DFT results

DFT (r2SCAN) predicts that Cl6K2Ta (Fm-3m) (uniaxially strained by +3% along [110]) has an average volume per atom of 27.0 Å3/atom. Experimentally, unstrained Cl6K2Ta (Fm-3m) has a volume of 27.72 Å³/atom (293 K, diffraction).
vdW-DF predicts that Li2MoO6Ti (P4/mmm) (at 20 gigapascals) has an average volume per atom of 10.7 Å3/atom.
DFT (PBE) gives LaNbO6Pb2 (C2/m) ((010) plane strained biaxially by +0.5%) an average volume per atom of 16.0 Å3/atom.
MACE-MPA-0 (machine-learned potential) gives B2NP (R3m) an average volume per atom of 9.0 Å3/atom.
MACE-MPA-0 (machine-learned potential) predicts that DyNiSb (F-43m) has an average volume per atom of 21.5 Å3/atom. When DyNiSb (F-43m) is measured, the volume is 20.92 Å³/atom (diffraction).
DFT (PBEsol) predicts that NaLaTi2O6 (I-42m) (+2.4% biaxial strain in the (100) plane) has an average volume per atom of 11.8 Å3/atom.
DFT (PBEsol) gives AsNbO4 (P-4m2) an average volume per atom of 10.8 Å3/atom.
PET-OMat-S (machine-learned potential) predicts that forsterite (Mg2SiO4) (Pnma) (at 1.5 GPa) has an average volume per atom of 10.6 Å3/atom. In experiments on Mg2SiO4 (Pnma) at ambient pressure, the volume is 10.34 Å³/atom (diffraction).
PET-OMAD-S (machine-learned potential) gives K2NaScF6 (P4/mmm) (P4/mmm order with 67% unlike pairs) an average volume per atom of 15.3 Å3/atom. Experiment gives K2NaScF6 (Fm-3m) a volume of 15.20 Å³/atom (diffraction).
DFT (PBEsol) predicts that ordered Hf0.25Ti0.75Si (Pm) ((001) plane strained biaxially by -0.5%) has an average volume per atom of 15.0 Å3/atom.
r2SCAN+rVV10 predicts that HfO5W (I4mm) has an average volume per atom of 19.1 Å3/atom.
PET-OMat-S (machine-learned potential) predicts that ilmenite-type MnNiO3 (R-3) (+3% uniaxial strain along [1-100]) (remark: not the ground state) has an average volume per atom of 10.0 Å3/atom.